Calculated properties

- zinc-blende boron nitride, +1.2% uniaxial strain along [001]: HSE06 volume 5.9 Å³ per atom; vs observed: unstrained BN (F-43m): volume = 5.91 Å³/atom (diffraction)
- tetragonal HfRu2B2 (space group No. 139), at 4 GPa: WC mean density of states in a window of roughly ±0.2 eV centred on E_F 0.597 states/eV per atom
- orthorhombic bismuth(III) phosphate (space group No. 63), at 8 GPa: HSE06 calculated direct gap E_g,dir 5.581 eV
- orthorhombic tridymite (SiO2) (space group C2221), -0.8% uniaxial strain along [100]: HSE06 lattice constant a 4.990 angstrom, lattice constant b 8.860 angstrom, c 8.320 angstrom, density 2.170 g/cm³, average distance from each atom to its closest neighbor 1.606 angstrom, minimum distance from Si to its nearest neighbors 1.602 angstrom; vs observed: SiO2 (C2221): a = 5.034, b = 8.755, c = 8.212 Å (diffraction, on the paper's own axes); unstrained SiO2 (α-tridymite, C2221): density = 2.26 g/cm³ (natural mineral)
- W3Te2S4 (space group P1): r²SCAN+rVV10 density 8.216 g/cm³, average distance from each atom to its closest neighbor 2.475 angstrom, lattice constant a 5.656 angstrom, lattice constant b 5.668 angstrom, c 6.979 angstrom, mean S–neighbor distance (3 nearest neighbors) 2.405 angstrom
- tetragonal IrCu (space group No. 129), on the lattice of AgCu: r2SCAN average distance from each atom to its closest neighbor 2.655 angstrom, avg. NN distance at the Ir site (13 neighbors) 2.805 angstrom
- trigonal SnGeSi4 (space group No. 156): PET-OMat-S (machine-learned potential) Voigt–Reuss–Hill shear modulus 45.30 GPa, modulus of elasticity (Hill average) 111.4 GPa, elastic stiffness constant C11 132.5 GPa, elastic stiffness constant C12 36.94 GPa, elastic stiffness constant C13 32.09 GPa, elastic stiffness constant C33 150.2 GPa
- monoclinic InB3N4 (space group No. 8): r2SCAN conduction-band effective mass 0.39 m_0